Comparing methods with experiment: Young's modulus

hcp Hf (P63/mmc)
- calculated, PBE0: 193 GPa
- calculated, r2SCAN meta-GGA: 157 GPa
- calculated, DFT (PBEsol): 145 GPa
- expt.: 138 GPa (hcp)
- expt.: 137 GPa (polycrystal, 298 K)
- expt.: 142.9 GPa (polycrystal average from elastic constants)
- expt.: 140 GPa (298 K)

bixbyite Y2O3
- calculated, DFT (PBEsol): 169 GPa
- calculated, PBE0: 177 GPa
- calculated, DFT-LDA: 177 GPa
- expt.: 173 GPa

xenotime TmPO4
- calculated, DFT (PBE): 175 GPa
- calculated, r2SCAN meta-GGA: 198 GPa
- calculated, HSE06 hybrid DFT: 191 GPa
- expt.: 162 GPa (polycrystal, 98% dense)

zinc-blende InAs (F-43m)
- calculated, r2SCAN meta-GGA: 74 GPa
- calculated, PBE0: 78.6 GPa
- calculated, DFT (PBE): 64.49 GPa
- expt.: 74 GPa
- expt.: 76 GPa (polycrystal)